Computed values

Pb2VO4 in I4/mmm, on the lattice of Ba2VO4
functional: HSE06
remark: without LO-TO splitting
highest optical phonon frequency at Γ: 604 1/cm

Hf2InAl in I-4m2
functional: PBEsol
remark: without LO-TO splitting
highest optical phonon frequency at Γ: 270 1/cm

Ga2 Mg1 Nb1 in P4/mmm, No. 123
functional: LDA
remark: without LO-TO splitting
highest optical phonon frequency at Γ: 320 1/cm

La1 O2 Rb1 in P6_3/mmc, No. 194
functional: r²SCAN
remark: without LO-TO splitting
highest optical phonon frequency at Γ: 438 1/cm

Ag2 Rh1 Ti1 in I4/mmm, No. 139, external pressure of 3 GPa
functional: PBEsol
remark: without LO-TO splitting
highest optical phonon frequency at Γ: 241 1/cm

C3 Mg2 N6 Zn1 in C2/m, No. 12, external pressure of 16 GPa
functional: PBEsol
remark: without LO-TO splitting
highest optical phonon frequency at Γ: 2185 1/cm

Ge2 Hf1 Ta2 Zr1 in I4mm, No. 107
functional: r²SCAN
remark: without LO-TO splitting
highest optical phonon frequency at Γ: 241 1/cm

Al3 As1 P2 in P-4m2, No. 115
functional: r²SCAN
remark: without LO-TO splitting
highest optical phonon frequency at Γ: 475 1/cm

As1 Lu1 S2 in Cm, No. 8
functional: r²SCAN
remark: without LO-TO splitting
highest optical phonon frequency at Γ: 370 1/cm

chalcopyrite silver gallium diselenide in I-42d, No. 122
functional: PET-MAD-S 1.6 (machine-learned potential)
remark: without LO-TO splitting
highest optical phonon frequency at Γ: 232 1/cm
observed: highest zone-centre phonon 252 cm⁻¹ (by infrared spectroscopy)

Ac2 Mg1 O4 in I4/mmm, No. 139
functional: PBEsol
remark: without LO-TO splitting
highest optical phonon frequency at Γ: 667 1/cm

As4 La3 Y1 in Cmmm, No. 65, constrained to the La3YSb4 lattice
functional: MACE-MPA-0 (machine-learned potential)
remark: without LO-TO splitting
highest optical phonon frequency at Γ: 148 1/cm

PbHg5S2Te4 in P3m1, on the lattice of CdHg5S2Te4
functional: PBEsol
remark: without LO-TO splitting
highest optical phonon frequency at Γ: 256 1/cm

Cd4 Pb1 Se5 in Imm2, No. 44, [100]–[010] shear strain: +3.6%
functional: PBEsol
remark: without LO-TO splitting
highest optical phonon frequency at Γ: 187 1/cm

YAgOSe in P4/nmm
functional: PBEsol
remark: without LO-TO splitting
highest optical phonon frequency at Γ: 500 1/cm

Au1 Pt5 in Cmmm, No. 65
functional: PBEsol
remark: without LO-TO splitting
highest optical phonon frequency at Γ: 188 1/cm

Al2 As3 Ga1 in Cmc2_1, No. 36
functional: PBEsol
remark: without LO-TO splitting
highest optical phonon frequency at Γ: 366 1/cm

Cs2LiInF6 in P-3m1
functional: PBEsol
remark: without LO-TO splitting
highest optical phonon frequency at Γ: 504 1/cm

BN in P-6m2
functional: rev-vdW-DF2
remark: without LO-TO splitting
highest optical phonon frequency at Γ: 1345 1/cm
observed: BN (hexagonal, P63/mmc): highest zone-centre phonon 1370 cm⁻¹ (Lorentz oscillator parameters from literature infrared data)

Ag2 Be1 Ge1 S4 in I-42m, No. 121, constrained to the BeAg2SnS4 lattice
functional: r²SCAN
remark: without LO-TO splitting
highest optical phonon frequency at Γ: 491 1/cm

HgSc4As4S in R3m
functional: PBEsol
remark: without LO-TO splitting
highest optical phonon frequency at Γ: 374 1/cm

Hg2 Se1 Te1 in P3m1, No. 156
functional: PBEsol
remark: without LO-TO splitting
highest optical phonon frequency at Γ: 167 1/cm

Al2 B1 In1 Sb4 in P3m1, No. 156
functional: MACE-MPA-0 (machine-learned potential)
remark: without LO-TO splitting
highest optical phonon frequency at Γ: 441 1/cm

Hf3 Pt2 in P-3m1, No. 164
functional: r²SCAN
remark: without LO-TO splitting
highest optical phonon frequency at Γ: 146 1/cm

La1 Li1 S1 Te1 in R-3m, No. 166, (10-10) plane strained biaxially by +0.75%
functional: HSE06
remark: without LO-TO splitting
highest optical phonon frequency at Γ: 309 1/cm

F6 Sr1 Zn2 in C2/m, No. 12
functional: SevenNet-l3i5+D3(BJ) (machine-learned potential)
remark: without LO-TO splitting
highest optical phonon frequency at Γ: 458 1/cm

Ga1 Mn1 in Cmcm, No. 63, [100]–[010] shear strain: +1.2%
functional: PET-OMat-S (machine-learned potential)
remark: without LO-TO splitting
highest optical phonon frequency at Γ: 264 1/cm

Hf2 S2 Se4 Sn1 in P3m1, No. 156
functional: optB88-vdW
remark: without LO-TO splitting
highest optical phonon frequency at Γ: 314 1/cm

chalcostibite copper antimony disulphide, [010] axis strained uniaxially by -1.6%
functional: HSE06
remark: without LO-TO splitting
highest optical phonon frequency at Γ: 353 1/cm
observed: CuSbS2 (orthorhombic chalcostibite, Pnma): highest zone-centre phonon 332 cm⁻¹ (film, Raman spectroscopy)

Ga6AlN7 in I-4m2
functional: PBEsol
remark: without LO-TO splitting
highest optical phonon frequency at Γ: 767 1/cm

L10 iron platinum
functional: HSE12s
remark: without LO-TO splitting
highest optical phonon frequency at Γ: 219 1/cm

Cd2 Cu1 In1 Se4 in Cm, No. 8, (010) plane strained biaxially by +1%
functional: PBEsol
remark: without LO-TO splitting
highest optical phonon frequency at Γ: 200 1/cm